| Formula | Symmetry | Case | Theory | Remark | Result | experimental value |
|---|---|---|---|---|---|---|
| rhombohedral ZrSSe | R3m | - | DFT (PBE) | doubtful: it includes the strain energy of another functional's geometry | ΔHf -1.27 eV/atom | - |
| cooperite (platinum(II) sulfide) | - | - | DFT-LDA | - | calculated bandgap 0.42 eV | optical gap = 0.8 eV (298 K) |
| yttrium chloride (YCl3) | - | atomically thin sheet | DFT (PBE) | - | CBM effective mass 2.86 m0 | - |
| monoclinic yttrium aluminum oxide (YAl3O6) | C2/m | under biaxial strain of -0.75% in the (001) plane | DFT (PBE) | - | a-axis lattice constant 10.70 angstrom; unit-cell edge length b 3.261 angstrom; unit-cell parameter c 6.954 angstrom; density 3.818 g cm⁻³; avg. NN distance rNN 1.840 angstrom; shortest bond length from Y to its first coordination sphere 2.225 angstrom | - |
| B2 AgMg | Pm-3m | - | r2SCAN meta-GGA | without LO-TO splitting | highest-frequency Γ mode without LO–TO splitting 206 cm⁻¹ | - |
| beta-silicon carbide | - | under biaxial strain of +4.5% in the (001) plane | PET-OMat-S (machine-learned potential) | - | atomic volume 11.1 Å³ per atom | unstrained SiC (F-43m): volume = 10.35 Å³/atom (diffraction) |
| tetragonal Ti4CdP4S | I4/mmm | - | PW91 | doubtful: it includes the strain energy of another functional's geometry | ΔHf -0.64 eV/atom | - |
| tetragonal Zn2SSe | P-4m2 | - | HSE06@PBE | - | calculated minimum direct band gap 2.754 eV | - |
| trigonal In3NPAs | P3m1 | - | DFT (PBE) | - | density of states within about 0.2 eV of the Fermi energy 0.111 states/eV per atom | - |
| rhombohedral titanium(III) oxyfluoride (TiOF) | R-3m | under biaxial strain of -1% in the (0001) plane | PET-OMat-S (machine-learned potential) | doubtful: it relaxed to a cell whose proportions differ from the given one's by over 8% | energy relative to the unstrained structure 0.133 meV per atom; mean in-plane stress σ∥ (positive = tensile) 0.398 GPa | - |
| orthorhombic Ga3As2Sb | Imm2 | under biaxial strain of -1% in the (100) plane | MACE-MPA-0+D3(BJ) (machine-learned potential) | - | energy relative to the unstrained structure 1.914 meV per atom; mean in-plane stress σ∥ (positive = tensile) -1.257 GPa | - |
| C15 Co2Ti | - | - | DFT (PBEsol) | - | density 7.849 g cm⁻³; avg. NN distance rNN 2.448 angstrom; a-axis lattice constant 6.546 angstrom; Ti-site bond length averaged over the 16 nearest neighbours 2.744 angstrom | a = 6.69 Å (MgCu2 type (C15)) |
| monoclinic zirconium trisulfide (ZrS3) | P2_1/m | under biaxial strain of +2% in the (001) plane | DFT-LDA | - | energy relative to the unstrained structure 7.527 meV per atom; mean in-plane stress σ∥ (positive = tensile) 2.979 GPa | - |
| GaAl2N3 | Cm | +1.5% biaxial strain in the (010) plane | DFT (PBEsol) | - | CBM effective mass 0.26 m0 | - |
| tetragonal lithium strontium tin sulfide (Li2SrSnS4) | I-42m | uniaxially strained by +2.4% along [100] | r2SCAN meta-GGA | - | calculated minimum direct band gap 2.984 eV | unstrained Li2SrSnS4 (I-42m): optical gap = 3.1 eV (at an unstated temperature, from the absorption edge) |
| trigonal TaWS2Se2 | P3m1 | - | DFT-LDA | doubtful: it includes the strain energy of another functional's geometry | ΔHf -0.90 eV/atom | - |
| monoclinic Sb4P3I3 | Pm | at 2 GPa | DFT (PBEsol) | - | atomic volume 26.9 Å³ per atom | - |
| MoW6Co | P-6m2 | - | DFT (PBEsol) | - | calculated bandgap 0.00 eV | - |
| hexagonal tungsten molybdenum selenide (W3MoSe8) | P-6m2 | - | r2SCAN meta-GGA | - | hole effective mass (harmonic mean over directions) 0.897 m0 | - |
| In2PAs | P3m1 | - | HSEsol | - | calculated minimum direct band gap 0.849 eV | - |
| tetragonal aluminum scandium nitride (Al2Sc5N7) | I-4m2 | - | PW91 | - | atomic volume 13.4 Å³ per atom | - |
| monoclinic yttrium indium nitride (YIn2N3) | C2/c | (001)-plane biaxial strain: -4.5%, cell clamped out of plane | DFT (PBEsol) | - | CBM effective mass 0.18 m0 | - |
| tetragonal barium indium silicide (BaIn4Si3) | P4/mmm | - | PET-MAD-S 1.6 (machine-learned potential) | doubtful: it relaxed to a cell whose proportions differ from the given one's by over 8% | lowest Γ-point phonon frequency excluding acoustic modes (imaginary reported as negative) -45.80 cm⁻¹ | - |
| ZrSnS4 | P-3m1 | - | r2SCAN+rVV10 | - | ΔHf -1.24 eV/atom | - |